Simulation summary

copper indium sulfide (space group Pna2₁, orthorhombic) was studied in HSE06, where its calculated band gap Eg equals 1.34 eV. When CuInS2 (chalcopyrite, I-42d) is measured, the band gap is 1.5 eV (298 K). Hg₂Mo₃I₇Cl (space group P1̄, triclinic) was studied in HSE06, where its calculated band gap Eg equals 2.27 eV. Li₅AgMo₂Te₃Se₄ (space group P312, trigonal) was studied in HSE06, where its calculated band gap Eg equals 0.61 eV. NaLi₂Ti₆B₁₄ (space group R3̄m, rhombohedral) was studied in r²SCAN, where its calculated band gap Eg equals 0.00 eV. Within r2SCAN+rVV10, Hg₁₁Te₁₂ (space group P4̄2m, tetragonal) is found to have a calculated band gap Eg of 0.00 eV. GdBi₁₇Te₁₇Se₁₈S (space group Cm, monoclinic) was studied in HSE06, where its calculated band gap Eg equals 0.79 eV. Sc₂Hf₆Ga₃C₄Br (space group P6̄m2, hexagonal) was studied in r²SCAN, where its calculated band gap Eg equals 0.00 eV. Be₂Si₂C₃ (space group I4̄m2, tetragonal) was studied in GW (G₀W₀@r2SCAN), where its calculated band gap Eg equals 1.82 eV. Within r2SCAN+rVV10, Ba₄Ge₃Bi (space group Amm2, orthorhombic) is found to have a calculated band gap Eg of 0.00 eV. Within PBEsol, HfNbC₂ (space group P4/nmm, tetragonal) is found to have a calculated band gap Eg of 0.00 eV. ThZrO4 (space group Fd-3m) was studied in HSE06, where its calculated band gap Eg equals 5.06 eV. Within DD-RSH-CAM with spin-orbit coupling, Be2GaGeSiN5 (space group C2221) is found to have a calculated band gap Eg of 5.36 eV. B4As4S7 (space group P-1) was studied in HSE06, where its calculated band gap Eg equals 2.91 eV. Th3P4-type Th₃As₄ was studied in HSE06, where its calculated band gap Eg equals 0.59 eV. In the lab, Th3As4 (I-43d) shows a band gap of 0.43 eV (experimental value quoted from the Gmelin handbook). LiLa₄Tl₃ (space group Im3̄m, cubic) was studied in r²SCAN, where its calculated band gap Eg equals 0.00 eV. TlCuGaO₄ (space group P2₁/m, monoclinic) was studied in HSE06, where its calculated band gap Eg equals 1.37 eV.